Computed values

r2SCAN+rVV10 run on rock-salt calcium polonide finished: net spin moment = 0.00 μB/atom
DFT-r2SCAN run on MgUF6 in Fm-3m (remark: the magnetic order is undecided) finished: net spin moment = 0.25 μB/atom
DFT-r2SCAN run on AuSr2 in Pnnm finished: net spin moment = 0.00 μB/atom
DFT-r2SCAN run on MgRb2GeTe4 in I-42m finished: net spin moment = 0.00 μB/atom
r2SCAN+rVV10 run on WVTa in Imma finished: net spin moment = 0.00 μB/atom
DFT-r2SCAN run on 211 MAX phase AlHf2C finished: net spin moment = 0.00 μB/atom
DFT-r2SCAN run on FeCuSb in P4/nmm finished: net spin moment = 0.87 μB/atom; vs observed: saturation moment per atom = 0.5667 μB (polycrystal, 2 K, SQUID magnetometry)
r2SCAN+U run on V5Li3O10 in P-1 finished: net spin moment = 0.00 μB/atom
DFT-r2SCAN run on Ga2Ta4C in P-3m1 finished: net spin moment = 0.00 μB/atom
DFT-r2SCAN run on PdMn5S8 in C2/m (remark: the magnetic order is undecided) finished: net spin moment = 0.00 μB/atom
DFT-r2SCAN run on Pd5GeSb in P63cm finished: net spin moment = 0.00 μB/atom
DFT-r2SCAN run on Sc2SiTe in I41/amd finished: net spin moment = 0.00 μB/atom
DFT-HSE06 run on Lu3BO6 in Cmc21 finished: net spin moment = 0.00 μB/atom
DFT-r2SCAN run on A15 IrV3 finished: net spin moment = 0.00 μB/atom
DFT-r2SCAN run on MoZr4N4 in I4/m finished: net spin moment = 0.00 μB/atom
DFT-r2SCAN run on Ca2Rh3P in R-3m finished: net spin moment = 0.00 μB/atom
DFT-r2SCAN run on NiMnP in Pnma finished: net spin moment = 0.00 μB/atom
DFT-r2SCAN run on hexagonal LiZnSb in P63mc finished: net spin moment = 0.00 μB/atom
DFT-r2SCAN run on CdMg2Se3 in Cc finished: net spin moment = 0.00 μB/atom
r2SCAN+rVV10 run on Ag2K3 in C2/c finished: net spin moment = 0.00 μB/atom
DFT-r2SCAN run on In9Hg2Sr3 in Immm finished: net spin moment = 0.00 μB/atom
DFT-r2SCAN run on Al5Ti2Sc in I4/mmm finished: net spin moment = 0.00 μB/atom
DFT-r2SCAN run on Zn4Pd3 in R-3 finished: net spin moment = 0.00 μB/atom
DFT-r2SCAN run on Ti2TcAl in Fm-3m finished: net spin moment = 0.00 μB/atom